crystal & space group & system & lab value & method & remark & result \\
\hline
FeOF & Pmn21 & -3.6% biaxial strain in the (001) plane & unstrained FeOF (tetragonal, P42/mnm): ordered moment = 4.8 μB (for Fe, neutron diffraction) & PBEsol+U & - & maximum spin magnetic moment on a single atom 4.208 μ_B \\
rock-salt NZr & - & - & - & WC & - & N(EF) 0.339 states/eV per atom; average band velocity magnitude at EF 10.15 10⁵ m/s \\
AsCuK2 & Cmcm & ε_biax = -0.75% in the (001) plane & - & DFT (PBE) & without LO-TO splitting & highest Γ-point phonon frequency 266 cm-1 \\
Al3As2Sb & Cm & - & - & HSE06 hybrid DFT & - & computed minimum direct energy gap 1.507 eV \\
Al4GaInN6 & Cm & ε_biax = -0.8% in the (100) plane & - & DFT (PBEsol) & doubtful & mh* (harmonic average over directions) 0.890 m0 \\
AuPSSe & R3m & at 3 GPa & - & SevenNet-l3i5 (machine-learned potential) & - & volume per atom 21.7 Å3/atom \\
beta-Ge3N4 & - & - & - & DFT (PBE) & - & relative energy E_rel (reference: P31c structure) 2.68 meV/atom \\
AlAs2B & Cm & - & - & DFT (PBE) & - & average As-site bond length (first coordination sphere) 2.100 Å \\
ReS2Se2Sn & P3m1 & ε_[11-20] = -3%, uniaxial & - & PBE+D3(BJ) & - & N(EF) 0.465 states/eV per atom; energy relative to the unstrained structure 3.894 meV/atom; σ_uniaxial (tensile > 0) -2.084 GPa \\
Al3Ir2Mn3 & P-6m2 & - & - & r2SCAN meta-GGA & - & DOS near EF (about ±0.2 eV) 0.286 states/eV per atom; spin polarization near EF 60.52 %; maximum spin magnetic moment on a single atom 3.886 μ_B \\
CdO6Sn5 & P4mm & - & - & r2SCAN+D3(BJ) & - & DOS near EF (about ±0.4 eV) 0.145 states/eV per atom \\
IPZr & - & ultrathin sheet, +3% in-plane biaxial strain & - & DFT (PBEsol) & doubtful & mh* (harmonic average over directions) 0.372 m0 \\
Hf3O8Sn & Amm2 & - & - & DFT (PBEsol) & - & electron effective mass 0.52 m0 \\
Bi2Te3 & R-3m & -2% biaxial strain in the (0001) plane & unstrained Bi2Te3 (R-3m): volume = 33.87 Å³/atom (diffraction) & GFN1-xTB (tight binding) & - & volume per atom 29.9 Å3/atom \\
LiMgSb & P4/nmm & - & - & optB88-vdW & - & volume per atom 22.1 Å3/atom \\
ordered Si0.5Ge0.5 & R3 & - & - & PET-MAD-S 1.6 (machine-learned potential) & - & bulk modulus B0 70 GPa \\